Relaxed structures from a DFT study of interstitial Mg in ZrSiO4 (I41/amd)

They can include metastable forms and reference structures, such as a clean host or a free molecule. Learned potentials proposed many of the starting structures, and made any amorphous part.

A periodic cell (MgO64Si16Zr16), relaxed in HSE06:
97
Lattice="6.6226 -6.6226 5.988 6.6226 6.6226 5.988 -6.6226 -6.6226 5.988" pbc="T T T"
O -1.269 -1.611 2.745
O 1.16 -1.615 2.786
Zr 3.3 1.665 3.737
Si -0.057 -1.627 3.831
O 3.258 -2.861 4.146
O 3.256 -0.402 4.16
O -0.068 -2.857 4.879
O -0.059 -0.406 4.888
Si 3.25 -1.637 5.199
Zr 0.037 -4.972 5.278
O -4.513 -4.967 5.668
O -2.075 -5.007 5.683
O 4.544 -4.95 5.67
O 2.115 -4.918 5.677
O 2.094 1.667 5.679
O 4.508 1.668 5.674
O 4.483 -1.629 6.245
O 2.05 -1.648 6.314
Si -3.301 -4.961 6.747
Si 3.331 -4.958 6.736
Zr 6.608 -1.655 6.752
Zr -0.065 -1.639 6.768
Si 3.294 1.674 6.753
Zr 6.588 5.045 6.883
O 6.655 0.476 7.148
O 0.066 -6.156 7.239
O 6.603 -6.141 7.196
O -0.002 -3.719 7.205
O 6.67 -3.738 7.152
O 6.561 2.89 7.173
O -3.314 -6.153 7.839
O 3.338 -6.179 7.822
O 3.322 -3.754 7.816
O -3.314 -3.732 7.818
O 3.29 0.446 7.798
O 3.321 2.871 7.844
Zr 3.297 -1.633 8.127
Zr -3.391 -8.255 8.176
Zr 3.296 -8.302 8.256
Si 0.035 -4.922 8.287
Si 6.662 -4.921 8.25
Si 6.628 1.68 8.252
O 5.405 -1.657 8.443
O -1.234 -8.251 8.678
O 1.213 -8.281 8.695
O -1.281 -1.615 8.667
O 7.74 -1.623 8.707
O 1.211 -1.687 8.769
O -1.199 -4.958 9.349
O 7.863 -4.968 9.326
O 5.443 -4.919 9.319
O 5.416 1.606 9.331
O 7.852 1.739 9.309
O 1.254 -4.855 9.375
Si -0.033 -8.277 9.746
Zr 3.414 -5.034 9.684
Si -0.096 -1.583 9.744
Zr 9.932 1.683 9.74
Si 6.431 -1.601 9.832
Zr 3.318 1.634 9.753
O 3.542 -2.871 10.114
O 3.359 -0.45 10.098
O 3.308 -9.497 10.181
O 3.262 -7.052 10.19
O 9.912 -2.858 10.175
O 9.908 -0.419 10.184
O -0.02 -9.49 10.816
O 0.01 -7.044 10.809
O -0.003 -2.847 10.808
Si 4.387 -1.541 10.789
O -0.06 -0.403 10.839
O 6.802 -2.899 10.85
O 6.91 -0.353 10.875
Mg 1.919 -2.845 11.047
Zr 0.011 -11.572 11.245
Si 3.289 -8.285 11.259
Zr -0.096 -5.027 11.27
Zr 6.658 -4.915 11.272
Si 9.918 -1.642 11.254
O 4.536 -5.006 11.652
O 2.11 -4.751 11.663
O 2.07 -8.278 12.329
O 4.497 -8.259 12.33
O 11.139 -1.659 12.325
O 8.746 -1.665 12.381
O 4.533 -1.608 12.404
O 1.94 -1.678 12.492
Si 3.343 -4.951 12.746
Zr 6.674 -1.628 12.792
O 6.647 -6.182 13.2
O 6.625 -3.737 13.19
O 3.249 -6.178 13.792
O 3.376 -3.744 13.813
Zr 3.18 -8.266 14.267
Si 6.626 -4.957 14.258
O 5.402 -4.965 15.317
O 7.846 -4.957 15.328

A periodic cell (MgO64Si16Zr16, charge +2), relaxed in DD-RSH-CAM with forces of up to 0.19 eV/Å left:
97
Lattice="6.6226 -6.6226 5.988 6.6226 6.6226 5.988 -6.6226 -6.6226 5.988" pbc="T T T"
O -1.218 -1.714 2.644
O 1.212 -1.492 2.622
Si -0.004 -1.628 3.722
Zr 3.365 1.667 3.76
O 3.331 -0.473 4.135
O 3.319 -2.885 4.167
O 0.046 -2.857 4.772
O -0.032 -0.426 4.805
Zr 0.019 -4.967 5.211
Si 3.307 -1.658 5.244
O 4.49 -4.977 5.641
O -2.086 -4.908 5.585
O 2.092 1.638 5.603
O 4.513 1.654 5.649
O 2.091 -4.987 5.66
O -4.574 -5.106 5.919
O 2.094 -1.659 6.309
O 4.515 -1.659 6.315
Si 3.294 -4.977 6.744
Si -3.178 -4.895 6.735
Zr -0.005 -1.665 6.729
Zr 6.612 -1.651 6.739
Si 3.286 1.642 6.71
Zr 6.45 4.82 6.669
O -0.024 -6.187 7.144
O -0.005 -3.769 7.138
O 6.499 -3.732 7.131
O 6.615 0.431 7.138
O 6.631 2.838 7.143
O 6.433 -6.163 7.164
Mg -4.976 -6.476 7.473
O -3.141 -6.166 7.796
O 3.319 -6.188 7.817
O 3.305 -3.769 7.822
O -3.208 -3.734 7.83
O 3.292 0.441 7.796
O 3.287 2.849 7.792
Zr 3.282 -8.287 8.249
Si 0.002 -4.976 8.217
Si 6.474 -4.894 8.227
Zr 3.3 -1.667 8.233
Si 6.622 1.623 8.222
Zr -3.159 -8.425 8.291
O 1.221 -8.278 8.646
O -1.219 -1.66 8.646
O 7.817 -1.67 8.64
O -1.172 -8.318 8.664
O 1.202 -1.659 8.652
O 5.394 -1.673 8.664
O 7.869 -5.108 9.043
O -1.195 -4.976 9.319
O 1.206 -4.984 9.299
O 5.406 1.644 9.273
O 7.828 1.634 9.3
O 5.382 -4.903 9.377
Si 0.04 -8.297 9.739
Si -0.012 -1.657 9.718
Si 6.614 -1.674 9.726
Zr 3.332 1.64 9.67
Zr 9.915 1.609 9.741
Zr 3.276 -4.968 9.751
O 3.307 -7.09 10.144
O 9.892 -2.887 10.146
O 3.262 -9.524 10.157
O 3.247 -2.86 10.189
O 9.915 -0.463 10.15
O 3.327 -0.43 10.158
O 0.021 -9.507 10.803
O 0.005 -7.084 10.799
O -0.027 -2.886 10.793
O 6.652 -2.898 10.793
O -0.035 -0.471 10.826
O 6.612 -0.465 10.806
Zr -0.071 -11.576 11.2
Si 3.303 -8.299 11.223
Zr 0.004 -5.012 11.205
Si 9.874 -1.677 11.21
Si 3.295 -1.632 11.24
Zr 6.584 -4.981 11.284
O 2.089 -4.992 11.65
O 4.511 -4.977 11.676
O 2.101 -8.295 12.309
O 4.524 -8.295 12.284
O 4.508 -1.714 12.318
O 8.694 -1.656 12.303
O 11.086 -1.701 12.286
O 2.077 -1.497 12.338
Si 3.295 -5 12.728
Zr 6.631 -1.663 12.702
O 6.627 -6.18 13.155
O 6.631 -3.771 13.158
O 3.301 -6.193 13.811
O 3.285 -3.785 13.806
Zr 3.309 -8.274 14.21
Si 6.632 -4.978 14.24
O 5.405 -4.968 15.301
O 7.826 -4.981 15.347

A periodic cell (MgO64Si16Zr16), relaxed in DD-RSH-CAM with forces of up to 0.20 eV/Å left:
97
Lattice="6.6226 -6.6226 5.988 6.6226 6.6226 5.988 -6.6226 -6.6226 5.988" pbc="T T T"
O -1.261 -1.614 2.75
O 1.155 -1.62 2.791
Zr 3.296 1.666 3.736
Si -0.053 -1.628 3.836
O 3.264 -2.853 4.144
O 3.257 -0.41 4.156
O -0.055 -2.849 4.885
O -0.056 -0.416 4.893
Si 3.255 -1.637 5.197
Zr 0.036 -4.973 5.277
O -4.507 -4.965 5.666
O -2.085 -4.994 5.682
O 4.533 -4.953 5.668
O 2.12 -4.931 5.677
O 2.102 1.67 5.678
O 4.5 1.669 5.674
O 4.48 -1.632 6.241
O 2.064 -1.645 6.312
Si -3.304 -4.96 6.746
Si 3.329 -4.959 6.736
Zr 6.612 -1.66 6.755
Zr -0.06 -1.639 6.767
Si 3.294 1.677 6.752
Zr 6.581 5.046 6.894
O 6.645 0.483 7.146
O 0.046 -6.15 7.236
O 6.61 -6.14 7.2
O 0.002 -3.729 7.21
O 6.663 -3.749 7.151
O 6.561 2.884 7.173
O 3.334 -6.172 7.823
O -3.315 -6.148 7.836
O 3.32 -3.76 7.812
O -3.316 -3.743 7.823
O 3.292 0.457 7.794
O 3.316 2.866 7.844
Zr 3.302 -1.629 8.115
Zr -3.396 -8.255 8.173
Zr 3.296 -8.298 8.256
Si 0.032 -4.927 8.288
Si 6.659 -4.924 8.251
Si 6.625 1.68 8.25
O 5.417 -1.659 8.431
O -1.223 -8.259 8.673
O 1.206 -8.274 8.695
O -1.268 -1.612 8.67
O 7.736 -1.624 8.709
O 1.203 -1.671 8.755
O 7.853 -4.963 9.326
O 5.446 -4.927 9.317
O 5.424 1.624 9.333
O 7.847 1.726 9.303
O -1.193 -4.959 9.352
O 1.247 -4.875 9.371
Si -0.031 -8.278 9.745
Zr 3.417 -5.034 9.675
Si -0.085 -1.582 9.743
Zr 9.93 1.682 9.743
Si 6.428 -1.608 9.83
Zr 3.317 1.639 9.752
O 3.522 -2.857 10.11
O 3.384 -0.447 10.09
O 3.303 -9.483 10.18
O 3.272 -7.056 10.195
O 9.918 -2.851 10.177
O 9.911 -0.429 10.181
O -0.013 -9.482 10.816
O 0.005 -7.055 10.812
O 0.016 -2.84 10.804
Si 4.385 -1.549 10.786
O -0.06 -0.408 10.836
O 6.799 -2.896 10.855
O 6.892 -0.362 10.877
Mg 1.922 -2.848 11.07
Zr 0.008 -11.575 11.246
Si 3.295 -8.283 11.262
Zr -0.104 -5.031 11.269
Zr 6.657 -4.917 11.271
Si 9.917 -1.641 11.255
O 4.528 -4.99 11.651
O 2.114 -4.747 11.662
O 2.085 -8.272 12.335
O 4.495 -8.268 12.335
O 11.128 -1.657 12.329
O 8.75 -1.659 12.379
O 4.525 -1.614 12.398
O 1.933 -1.686 12.508
Si 3.341 -4.946 12.742
Zr 6.676 -1.63 12.792
O 6.636 -6.171 13.198
O 6.628 -3.747 13.191
O 3.262 -6.167 13.79
O 3.368 -3.75 13.815
Zr 3.185 -8.265 14.273
Si 6.625 -4.957 14.258
O 5.41 -4.961 15.32
O 7.835 -4.96 15.33

A periodic cell (MgO64Si16Zr16, charge -1, atomic moments summing to 0.8 μB), relaxed in DD-RSH-CAM with forces of up to 0.13 eV/Å left:
97
Lattice="6.6226 -6.6226 5.988 6.6226 6.6226 5.988 -6.6226 -6.6226 5.988" pbc="T T T"
O -1.249 -1.626 2.744
O 1.158 -1.617 2.787
Zr 3.291 1.663 3.743
Si -0.049 -1.628 3.834
O 3.265 -2.854 4.147
O 3.259 -0.412 4.156
O -0.048 -2.848 4.884
O -0.052 -0.416 4.891
Si 3.256 -1.637 5.198
Zr 0.032 -4.971 5.275
O -4.514 -4.967 5.668
O -2.083 -4.985 5.688
O 2.113 -4.921 5.656
O 4.531 -4.947 5.66
O 2.09 1.672 5.677
O 4.496 1.672 5.673
O 4.482 -1.635 6.24
O 2.06 -1.637 6.306
Si -3.307 -4.962 6.744
Si 3.317 -4.952 6.726
Si 3.287 1.683 6.748
Zr 6.617 -1.66 6.755
Zr -0.056 -1.641 6.77
Zr 6.592 5.036 6.884
O 6.673 -3.75 7.14
O 6.637 0.481 7.149
O 0.016 -6.154 7.222
O 6.611 -6.141 7.202
O -0.004 -3.735 7.215
O 6.551 2.89 7.172
O -3.322 -6.156 7.825
O 3.321 -6.183 7.773
O -3.322 -3.744 7.82
O 3.295 -3.732 7.77
O 3.29 0.458 7.784
O 3.311 2.874 7.839
Zr 3.312 -1.638 8.123
Zr -3.389 -8.257 8.167
Si 6.625 1.685 8.243
Zr 3.3 -8.267 8.278
Si -0.013 -4.943 8.288
Si 6.675 -4.918 8.253
O 5.427 -1.654 8.438
O -1.225 -8.263 8.679
O 1.197 -8.281 8.691
O 1.207 -1.657 8.745
O -1.26 -1.62 8.677
O 7.744 -1.626 8.713
O -1.251 -4.96 9.336
O 7.89 -4.959 9.305
O 5.517 -4.873 9.348
O 5.428 1.63 9.331
O 7.849 1.734 9.292
O 1.146 -4.941 9.403
Si -0.033 -8.286 9.748
Zr 3.394 -5.012 9.69
Si -0.071 -1.584 9.745
Zr 3.315 1.651 9.738
Zr 9.926 1.683 9.743
Si 6.441 -1.589 9.839
O 3.549 -2.762 10.101
O 3.406 -0.388 10.093
O 3.304 -9.524 10.198
O 3.255 -7.13 10.18
O 9.916 -2.848 10.183
O 9.916 -0.43 10.189
O -0.011 -9.494 10.812
O -0.018 -7.073 10.824
O 0.038 -2.84 10.798
Si 4.394 -1.498 10.787
O -0.055 -0.409 10.837
O 6.817 -2.87 10.872
O 6.93 -0.341 10.868
Mg 1.956 -2.904 11.063
Zr 0.007 -11.578 11.247
Zr -0.098 -5.039 11.25
Zr 6.636 -4.905 11.25
Si 3.292 -8.309 11.264
Si 9.923 -1.64 11.264
O 4.538 -4.987 11.694
O 2.091 -4.771 11.714
O 2.086 -8.291 12.348
O 4.495 -8.28 12.34
O 11.142 -1.659 12.325
O 8.757 -1.658 12.387
O 4.54 -1.597 12.398
O 1.937 -1.714 12.497
Si 3.338 -4.957 12.76
Zr 6.683 -1.632 12.787
O 6.631 -6.178 13.199
O 6.625 -3.745 13.194
O 3.265 -6.178 13.809
O 3.368 -3.755 13.829
Zr 3.193 -8.273 14.276
Si 6.619 -4.961 14.253
O 5.407 -4.964 15.319
O 7.829 -4.963 15.326

A periodic cell (MgO64Si16Zr16, charge +1, atomic moments summing to 0.8 μB), relaxed in r2SCAN:
97
Lattice="6.6226 -6.6226 5.988 6.6226 6.6226 5.988 -6.6226 -6.6226 5.988" pbc="T T T"
O 1.215 -1.675 2.624
O -1.226 -1.658 2.672
Si 0.011 -1.667 3.726
Zr 3.299 1.65 3.748
O 3.284 -2.881 4.185
O 3.272 -0.453 4.187
O 0.01 -2.881 4.805
O 0.021 -0.453 4.804
Zr -0.005 -4.976 5.247
Si 3.282 -1.667 5.265
O -4.529 -4.986 5.663
O -2.083 -4.987 5.688
O 2.083 -4.962 5.669
O 4.525 -4.96 5.667
O 4.438 1.626 5.675
O 2.037 1.667 5.673
O 4.52 -1.658 6.318
O 2.078 -1.675 6.367
Si -3.315 -4.986 6.743
Si 3.305 -4.965 6.736
Zr -0.031 -1.667 6.694
Zr 6.624 -1.684 6.745
Si 3.238 1.644 6.752
Zr 6.556 4.977 6.754
O 0.062 -6.187 7.194
O 6.663 -6.203 7.166
O 6.638 -3.759 7.164
O -0.031 -3.734 7.178
O 6.6 0.409 7.195
O 6.597 2.865 7.154
O -3.366 -6.223 7.799
O 3.316 -6.213 7.785
O -3.302 -3.763 7.812
O 3.321 -3.758 7.826
O 3.253 0.42 7.813
O 3.28 2.863 7.816
Zr 3.292 -8.307 8.234
Si -0.004 -4.958 8.25
Si 6.679 -4.978 8.228
Zr 3.359 -1.647 8.225
Si 6.612 1.658 8.243
Zr -3.298 -8.29 8.284
O 5.417 -1.657 8.643
O -1.251 -1.571 8.578
O -1.228 -8.294 8.695
O 1.211 -8.318 8.66
O 7.838 -1.677 8.676
O 1.246 -1.801 8.909
O -1.241 -5.042 9.299
O 5.477 -4.997 9.304
O 7.88 -4.955 9.306
O 1.209 -4.843 9.348
O 5.392 1.663 9.312
O 7.834 1.66 9.31
Si 0.001 -8.323 9.741
Zr 3.44 -5.094 9.69
Si 6.617 -1.661 9.744
Si -0.154 -1.572 9.732
Zr 9.923 1.646 9.732
Zr 3.303 1.662 9.735
O 3.271 -7.124 10.143
O 9.952 -2.876 10.148
O 3.408 -0.402 10.143
O 3.3 -9.534 10.157
O 3.513 -2.839 10.178
O 9.93 -0.44 10.154
Mg 1.645 -3.199 10.487
O -0.006 -9.534 10.81
O 0.025 -7.125 10.825
O 6.586 -2.876 10.819
O -0.223 -2.836 10.789
O -0.114 -0.401 10.823
O 6.609 -0.44 10.813
Zr -0.008 -11.583 11.233
Si 3.293 -8.323 11.226
Zr 6.619 -4.973 11.232
Si 9.921 -1.661 11.223
Si 3.448 -1.573 11.235
Zr -0.146 -5.094 11.277
O 2.089 -4.846 11.617
O 4.537 -5.042 11.668
O 2.047 -1.801 12.058
O 2.083 -8.318 12.307
O 4.523 -8.294 12.272
O 8.701 -1.677 12.291
O 11.121 -1.656 12.324
O 4.545 -1.571 12.388
Si 3.3 -4.959 12.717
Zr 6.643 -1.662 12.751
O 6.66 -6.223 13.168
O 6.596 -3.762 13.155
O 3.234 -6.188 13.773
O 3.326 -3.735 13.788
Zr 3.273 -8.285 14.205
Si 6.61 -4.985 14.224
O 5.378 -4.986 15.279
O 7.824 -4.986 15.304
